Simulation summary

crystal & symmetry & system & theory & remark & result & lab value \\
\hline
FePtP6 & C2/m, monoclinic & He_i & r²SCAN & in a cell of 16 atoms & He binding energy (one added atom) -0.17 eV; volume change on inserting one He atom 0.6 Å³ & - \\
Ga16Al15Si2As31 & R3m, rhombohedral & - & r2SCANh & - & volume 23 Å³ per atom & - \\
Sn(SeO3)2 & Pa-3, cubic & - & r2SCAN+rVV10 & - & formation energy from the elements -1.2 eV per atom & - \\
Sc12Hf6Ti6C17 & P-3m1, trigonal & - & r²SCAN & - & modulus of rigidity (G) 87 GPa; tensile modulus 211 GPa & - \\
Ni13Ir8Al2B6 & Fm-3m, cubic & - & r²SCAN & - & modulus of rigidity (G) 63 GPa; tensile modulus 175 GPa & - \\
Zn2SnGeN4 & Pmn21, orthorhombic & (0 1 0) facet & r2SCAN+rVV10 & - & EA (semi-local DFT) 4.58 eV; VBM depth below vacuum (semi-local functional) 5.61 eV & - \\
Pd6B & Pmn21, orthorhombic & - & r²SCAN & - & bulk modulus 172 GPa & - \\
LiMg3Ga3Te8 & Pc & - & r²SCAN & - & modulus of rigidity (G) 14 GPa; tensile modulus 37 GPa & - \\
MnFe2Co & I4/mmm, tetragonal & - & r²SCAN & - & magnetic moment per atom 0.7 μ_B/atom & - \\
Cs2Cd3Te4 & Ibam, orthorhombic & - & r2SCAN+rVV10 & - & volume 38 Å³ per atom & volume = 37.08 Å³/atom (diffraction) \\
Gd2YHO3ClF & P-3m1 & - & r2SCAN+rVV10 & - & modulus of rigidity (G) 35 GPa; tensile modulus 87 GPa & - \\
MgTa2O4 & Pnnm, orthorhombic & - & r²SCAN & - & bulk modulus 187 GPa & - \\
MgHfTaN3 & R3m & interstitial H & r²SCAN & - & H binding energy (one added atom) -0.32 eV; volume change on inserting one H atom 1.1 Å³; net cell magnetic moment change ΔM for one added H atom 0.00 Bohr magnetons & - \\
MnScHf3N5 & Cm, monoclinic & - & r²SCAN & - & modulus of rigidity (G) 165 GPa; tensile modulus 403 GPa & - \\
YCo2Si2 & I4/mmm & - & r²SCAN & - & volume 14 Å³ per atom & - \\
Mg2HgSe3 & Cc, monoclinic & (3 3 -1) facet & r2SCAN+rVV10 & - & E_surf 0.5 J/m^2 & - \\
CoIr2 & R-3m, rhombohedral & - & r²SCAN & - & volume 13 Å³ per atom & - \\
Mn3FeSiB4 & Immm, orthorhombic & - & r²SCAN & - & magnetic moment per atom 0.0 μ_B/atom & - \\
CsGdF4 & Pmma & - & HSE & - & computed energy gap 8.0 eV & - \\
SrPtSn & P-62m, hexagonal & - & GGA-PBEsol & - & volume 23 Å³ per atom & SrPtSn (Pnma): volume = 23.97 Å³/atom (diffraction) \\
SrSi4O9 & C2, monoclinic & - & HSE & - & volume 14 Å³ per atom & - \\
NaBaBi & P-62m, hexagonal & face: (0 0 1) & a learned potential, on slabs that it relaxed and DFT didn't & - & area-weighted surface energy of the Wulff shape (MLIP-relaxed slabs, no DFT relaxation) 0.57 J/m^2; area fraction of the dominant facet family in the Wulff shape (MLIP-relaxed slabs, no DFT relaxation) 31 %; equilibrium crystal shape (ECS) flatness (slabs relaxed by ML potential, not DFT) 1.08; equilibrium morphology elongation (slabs optimised with an ML potential, not with DFT) 1; Wulff particle sphericity Ψ (surface slabs relaxed by a machine-learning force field, not DFT) 0.97; area fraction of {001} facets in the Wulff shape (MLIP-relaxed slabs, no DFT relaxation) 0.00 % & - \\
SnS2 & I-42d, tetragonal & - & HSE & - & computed direct band gap 2.79 eV; computed Eg (with SOC) 2.78 eV & SnS2 (CdI2 type, P-3m1): smallest direct gap = 2.88 eV (single crystal, forbidden direct transitions, optical absorption); SnS2 (CdI2 type, berndtite, P-3m1): band gap = 2.2 eV \\
SrBiCuS3 & Cmcm, orthorhombic & (0 2 3) facet & r²SCAN & - & E_surf 0.5 J/m^2 & - \\